Computed values

r2SCAN gives NbTaO5 (No. 1) a volume per atom of 12.8 Å3/atom.
PBEsol predicts that CaF2-type NiSi2 (+2% (001) biaxial strain) has a volume per atom of 13.3 Å3/atom. Measurements on unstrained NiSi2 (Fm-3m) find a volume of 13.17 Å³/atom (diffraction).
PET-OMat-S (machine-learned potential) gives a 2D sheet of MoS2 (uniaxial strain of +3% parallel to the shortest primitive vector) (remark: without LO-TO splitting) a highest Γ-point phonon frequency of 455 cm-1.
GFN1-xTB (tight binding) gives Ga2AlP3 (Cmc21) (Cmc21 order with 56% unlike pairs) a volume per atom of 22.1 Å3/atom.
r2SCAN predicts that MnVO3 (R-3) (at 1.5 GPa) has a net magnetization of 0.80 μB/atom.
HSE06 gives B6Al2P7As (P3m1) a theoretical band gap of 0.00 eV.
PBEsol predicts that Ru2WNb2Ta (No. 99) has a K_0 of 259 GPa.
PBE predicts that Ag4SbAs (No. 99) (+3% [100] uniaxial strain) has a volume per atom of 20.6 Å3/atom.
PW91 gives PtFe (No. 221) (remark: not the ground state) a net magnetization of 1.70 μB/atom. When PtFe (P4/mmm) is measured, the net moment is 1.7 μB/atom.
PBE gives SiGe3 (No. 115) (+3.6% (001) biaxial strain) a volume per atom of 24.1 Å3/atom.
PBE gives NbTi3O8 (No. 10) (-1.5% (100) biaxial strain) a volume per atom of 10.9 Å3/atom.
rVV10 gives SnPbLi2 (No. 123) (+3% strain along [110], no Poisson relaxation) a theoretical band gap of 0.00 eV.
SevenNet-0 (machine-learned potential) gives ZnY4P4O (No. 215) a minimum optical phonon frequency ω_min at the Γ point (imaginary modes negative) of 79.63 cm-1.
PBE predicts that In8Ni4Y (No. 139) has an E_f of -0.16 eV/atom.
r2SCAN gives SiSn (No. 221) an E_f of 0.67 eV/atom.
r2SCAN gives Zr2HfN3 (No. 164) (-2.4% [11-20] uniaxial strain) a theoretical band gap of 0.00 eV.